DFT results

Within PBEsol, Al2Ga4P5Sb (#8) (+1.6% biaxial strain parallel to (010)) is found to have a maximum distance from P to its first-shell neighbors of 2.449 Å and a lattice strain Δd/d_0 of the (010) planes of -0.850 %.
Within optB88-vdW, delafossite CuO2Sc (#166) is found to have a V/N of 13 A^3/atom. Experiment gives CuO2Sc (R-3m) a volume of 12.75 Å³/atom (diffraction).
Within r²SCAN, 2H-AsGa is found to have a V/N of 23 A^3/atom. Experiment gives AsGa (F-43m) a volume of 22.59 Å³/atom (diffraction).
Al2PSb (P-4m2) (Pm order with 67% unlike pairs) was studied in PBEsol, where its V/N equals 25 A^3/atom.
GePb4Sn3 (#3) was studied in r²SCAN, where its formation energy per atom equals 0.1 eV atom⁻¹.
Within PBE, Ni2MnIn (P4/mmm) is found to have a V/N of 14 A^3/atom. As measured, Ni2MnIn (Fm-3m) has a volume of 13.96 Å³/atom (diffraction).
Sc2C (P-3m1) was studied in PET-OMat-S (machine-learned potential), where its V/N equals 18 A^3/atom.
Within HSE06, Cu2GePbS4 (#82) is found to have a computed minimum vertical band gap of 2.055 eV. When Cu2GePbS4 (P31) is measured, the smallest direct gap is 1.78 eV (powder, diffuse reflectance).
Within MACE-MPA-0 (machine-learned potential), AlW7 (#65) is found to have a wavenumber of the lowest-lying optical phonon at the Brillouin zone centre (negative if imaginary) of 38.19 cm^-1.
Within LDA, CrN3Ta2 (#187) (under 4 GPa) is found to have a length of lattice vector a of 2.848 Å, a lattice parameter c of 8.186 Å, a crystal density of 13.16 g/cm³, a mean nearest-neighbour (NN) spacing of 2.118 Å and a Ta-site bond length averaged over the 6 nearest neighbours of 2.172 Å.
A nanosheet of Br2Mg was studied in PBEsol, where its hole effective mass m_h* harmonically averaged over directions equals 1.265 mₑ.
AgAl5S8 (#216) (under 12 GPa) was studied in optB88-vdW, where its average electron effective mass equals 0.29 mₑ.
Within PBE, NiPdSi2 (#31) ((010) in-plane biaxial strain of -3.6%, no out-of-plane cell relaxation) is found to have a density of states within about 0.2 eV of the Fermi energy of 0.284 states/eV per atom.
Within r²SCAN, Cd2MgSe4Zn (#1) is found to have a hole effective mass m_h* harmonically averaged over directions of 0.341 mₑ and an energy relative to the Amm2 ordering of 3.156 meV atom⁻¹.
BGaN3Sc (#164) was studied in PBEsol, where its hole effective mass m_h* harmonically averaged over directions equals 1.020 mₑ.
Within PBE+D4, Cd2SeTe (R3m) is found to have a wavenumber of the lowest-lying optical phonon at the Brillouin zone centre (negative if imaginary) of 26.74 cm^-1.
AgIn (#74) was studied in r²SCAN, where its formation energy per atom equals 0.0 eV atom⁻¹.
InB6N7 (Fmm2) was studied in SevenNet-0+D3(BJ) (machine-learned potential), where its V/N equals 10 A^3/atom.
Within PBEsol, AgBF4 (#63) (in the NaBF4 lattice) is found to have an ε_s of 6.
N2PbZn2 (#164) was studied in PBE, where its crystal density equals 8.497 g/cm³, its mean nearest-neighbour (NN) spacing equals 2.239 Å, its length of lattice vector a equals 3.546 Å, its lattice parameter c equals 6.568 Å and its Pb-site bond length averaged over the 6 nearest neighbours equals 2.810 Å.
GeSi (#186) (+1.5% shear, axes [11-20] and [1-100]) was studied in PBE, where its mean nearest-neighbour (NN) spacing equals 2.418 Å, its shortest Ge–neighbor distance in the first coordination shell equals 2.419 Å and its maximum distance from Ge to its first-shell neighbors equals 2.454 Å.
HfNTi (#65) (uniaxial strain ε = -1% along [010]) was studied in PET-OMAD-S (machine-learned potential), where its strain energy per atom equals 1.420 meV atom⁻¹ and its σ_uniaxial (tensile > 0) equals -3.428 GPa.
AlCuIr (#156) was studied in LDA, where its density of states at the Fermi level equals 0.393 states/eV per atom and its average band velocity magnitude at E_F equals 5.752 10⁵ m/s.
Within PBE, Hg2SeTe (#115) is found to have a V/N of 34 A^3/atom.
TaNb3As2P2 (Pmm2) (-3.6% biaxial strain in the (001) plane, other dimensions held) was studied in r²SCAN, where its strain energy per atom equals 70.98 meV atom⁻¹ and its direction-averaged in-plane stress σ_ip (positive for tension) equals -20.24 GPa.
BaCaHf2O6 (#25) was studied in HSE06@PBE, where its computed minimum vertical band gap equals 5.731 eV.
Within r2SCAN+D3(BJ), Al2SSe (#156) (33% unlike-species pairs, P3m1 ordering) is found to have a V/N of 23 A^3/atom.
Within MACE-MPA-0 (machine-learned potential), Co3Ni4Cu (P3m1) (-2% biaxial strain in the (10-10) plane) is found to have a strain energy per atom of 9.982 meV atom⁻¹ and a direction-averaged in-plane stress σ_ip (positive for tension) of -7.512 GPa.
RuCo2NiSi8 (Cmmm) (-1% biaxial strain in the (001) plane) was studied in PBEsol, where its density of states within about 0.4 eV of the Fermi energy equals 0.324 states/eV per atom, its strain energy per atom equals 2.251 meV atom⁻¹ and its direction-averaged in-plane stress σ_ip (positive for tension) equals -2.882 GPa.
Within PBEsol, FeNbO6Sn2 (#123) is found to have a mean nearest-neighbour (NN) spacing of 2.082 Å, a length of lattice vector a of 3.937 Å, a lattice parameter c of 7.839 Å and a Sn-site bond length averaged over the 12 nearest neighbours of 2.789 Å.
Within PBEsol, AlGaB4N6 (Pm) (-1% biaxial strain in the (001) plane) is found to have a strain energy per atom of 3.344 meV atom⁻¹ and a direction-averaged in-plane stress σ_ip (positive for tension) of -6.904 GPa.
ScPbPCl2 (P-6m2) was studied in r2SCAN+rVV10, where its average electron effective mass equals 1.69 mₑ.